Computed values

Cu2HgSn2O4 [Pm]
functional: r²SCAN+rVV10
ΔEf: -1.24 eV per atom

ThMnSiH [P4/nmm]
functional: r2SCAN
ΔEf: -0.63 eV per atom

Ir2Sc2B [Pmc2_1, orthorhombic]
functional: r2SCAN
ΔEf: -0.94 eV per atom

Ni8Nb16C3 [R-3m, rhombohedral]
functional: r2SCAN
ΔEf: -0.31 eV per atom

SnSe [P2_13, cubic]
functional: vdW-DF3-opt2
ΔEf: -0.38 eV per atom
observed: SnSe (Pnma): formation enthalpy -91 kJ/mol (298 K, thermochemical tables)

BeP2O6 [I-42d, tetragonal]
functional: r2SCAN
ΔEf: -2.50 eV per atom

RhLaB [C2/m, monoclinic]
functional: r2SCAN
ΔEf: -0.22 eV per atom

Ru3As2 [P2_1/c, monoclinic]
functional: r²SCAN+rVV10
ΔEf: -0.21 eV per atom

Hg4InSbSe4 [R3m]
functional: r²SCAN+rVV10
ΔEf: -0.22 eV per atom

VMnZn3N4 [P1, triclinic]
functional: r2SCAN
ΔEf: -0.47 eV per atom

NiKCs2F6 [I4/mmm, tetragonal]
functional: r²SCAN+U
ΔEf: -2.67 eV per atom

Cu5YS4 [P2_1/c, monoclinic]
functional: r²SCAN+rVV10
ΔEf: -0.75 eV per atom

AlZnN [P1, triclinic]
functional: r2SCAN
ΔEf: -1.04 eV per atom

InCr2As3 [Pmn2_1, orthorhombic]
functional: r²SCAN+rVV10
ΔEf: -0.27 eV per atom

Ba2NiGe2P5 [P4/nmm]
functional: r2SCAN
ΔEf: -0.36 eV per atom

Ti3AlTbCa3O12 [Pc, monoclinic]
functional: B3LYP
ΔEf: -3.49 eV per atom

SnHf2O5 [Pnma, orthorhombic]
functional: r²SCAN+rVV10
ΔEf: -3.02 eV per atom

ScCsGeS4 [I222, orthorhombic]
functional: r²SCAN+rVV10
ΔEf: -1.29 eV per atom

GaAgO2 [Pna2_1, orthorhombic]
functional: r2SCAN
ΔEf: -1.33 eV per atom

HgBaGe2O6 [C2/c, monoclinic]
functional: r2SCAN
ΔEf: -1.84 eV per atom

MnAcN2 [P1, triclinic]
functional: r2SCAN
ΔEf: -1.05 eV per atom

Mo2RhTe4 [P6_3/mmc, hexagonal]
functional: r²SCAN+rVV10
ΔEf: -0.06 eV per atom

CoGeS4 [P1, triclinic], no spin
functional: r²SCAN+rVV10
ΔEf: -0.37 eV per atom

Cr2Se3 [C2/c, monoclinic]
functional: r²SCAN+rVV10
ΔEf: -0.82 eV per atom
observed: Cr2Se3 (γ): formation enthalpy -0.5114 eV/atom (298.15 K, from Gibbs energy at 453 K and calorimetric entropies, electrochemical cell)